When gaspéite (NiCO<sub>3</sub>) (uniaxial strain ∥ [1-100]: +2%) is calculated with r²SCAN (remark: not the ground state), the V/N is 9 A^3/atom. Measurements on unstrained NiCO3 (R-3c) find a volume of 9.05 Å³/atom (diffraction).

When ordered Cd<sub>0.75</sub>Mg<sub>0.25</sub>Se<sub>0.625</sub>Te<sub>0.375</sub> [#156] is calculated with PBEsol, the V/N is 30 A^3/atom.

When TiGa2F8 [C2/m] is calculated with HSE12s, the calculated energy band gap is 3.5 eV.

We ran PBEsol on Hg2ZnSSe2 [Cmc21] and found that its E<sub>f</sub> is -0.4 eV atom⁻¹.

When Zr<sub>2</sub>GaB [#166] (+0.5% biaxial strain parallel to (11-20)) is calculated with SevenNet-l3i5 (machine-learned potential), the V/N is 18 A^3/atom.

When Zn<sub>2</sub>SnAs<sub>3</sub> [#8] (Cm-type ordering) is calculated with LDA, the calculated energy band gap is 0.0 eV.

When In<sub>3</sub>Al<sub>3</sub>As<sub>4</sub>Sb<sub>2</sub> [#8] is calculated with r²SCAN, the V/N is 28 A^3/atom.

When TaNb<sub>2</sub>Ru<sub>8</sub>Co [#8] (-0.5% biaxial strain parallel to (001)) is calculated with r²SCAN, the V/N is 14 A^3/atom.

We ran AM05 on Mg<sub>3</sub>Cu<sub>2</sub>Zn<sub>2</sub>P<sub>4</sub> [#164] (uniaxial strain ∥ [11-20]: -2.4%) and found that its DOS within ~0.4 eV of E<sub>F</sub> is 0.070 states/eV per atom.

When Li4Nb4SO7 [Cm] (+0.75% biaxial strain in the (001) plane) is calculated with PBEsol, the conduction-band effective mass is 2.26 m0.

We ran PBEsol on Pd6RhCr [P4/mmm, tetragonal] (remark: not the ground state; doubtful) and found that its V/N is 14 A^3/atom.

When 1T-NbS<sub>2</sub> (uniaxial strain ∥ [0001]: -1%) is calculated with PBEsol+DMFT, the calculated energy band gap is 0.0 eV. Experiment gives unstrained NbS2 (P63/mmc) a band gap of 0 eV (a metal, no gap).